{"formula": "ordered Mg0.5Zn0.5O", "sg": "#115", "case": "+1.2% (001) biaxial strain", "xc": "GLLB-SC", "directionally averaged hole effective mass (harmonic mean) [m_e]": 1.001}
{"formula": "ordered Al1.5Ga0.5O3", "sg": "#8", "case": "ε_biax = +4.5% in the (010) plane, all other strains zero", "xc": "PBE", "strain-induced change in total energy [meV per atom]": 49.66, "half-trace of the in-plane stress tensor (compression negative) [GPa]": 15.93}
{"formula": "Si2GeO6", "sg": "#21", "case": "+1% (001) biaxial strain", "xc": "PET-OMAD-S (machine-learned potential)", "atomic volume [Å3/atom]": 15}
{"formula": "wurtzite indium(III) nitride", "case": "+2% (10-10) biaxial strain", "xc": "PBEsol", "strain-induced change in total energy [meV per atom]": 8.007, "half-trace of the in-plane stress tensor (compression negative) [GPa]": 4.271}
{"formula": "ordered NiGe0.625Si0.375", "sg": "#6", "case": "+3% shear, axes [100] and [010]", "xc": "r2SCAN", "computed energy gap [eV]": 0.0}
{"formula": "AlIn2N3", "sg": "#36", "xc": "HSE06@PBE", "computed energy gap [eV]": 1.8}
{"formula": "InS", "sg": "I4/mcm", "xc": "revPBE+D3", "atomic volume [Å3/atom]": 26, "experiment": "InS (Pnnm): volume = 23.29 Å³/atom (diffraction)"}
{"formula": "ordered W0.5Mo0.5S2", "sg": "#164", "xc": "HSE06@PBE", "computed energy gap [eV]": 1.4, "experiment": "W0.5Mo0.5S2 (alloy, P63/mmc): band gap = 1.4 eV (photoluminescence at ambient conditions)"}
{"formula": "Ni3Pd", "sg": "#65", "case": "ε_[001] = -0.5%, uniaxial", "xc": "PBE", "magnetic moment [μB/atom]": 0.6, "experiment": "unstrained Ni0.75Pd0.25 (alloy, Fm-3m): saturation moment per atom = 0.59 μB"}
{"formula": "Al3CoTi2", "sg": "#99", "case": "P = 5 GPa", "xc": "PBE", "DOS near EF (about ±0.2 eV) [states/eV per atom]": 0.754}
{"formula": "nickel disilicide", "sg": "#140", "case": "+1.6% (001) biaxial strain", "xc": "PBEsol", "DOS near EF (about ±0.2 eV) [states/eV per atom]": 0.328, "strain-induced change in total energy [meV per atom]": 7.269, "half-trace of the in-plane stress tensor (compression negative) [GPa]": 5.836}
{"formula": "ordered SnReS3.5Se0.5", "sg": "#156", "case": "+1% (0001) biaxial strain", "xc": "PBE+D3(BJ)", "atomic volume [Å3/atom]": 20}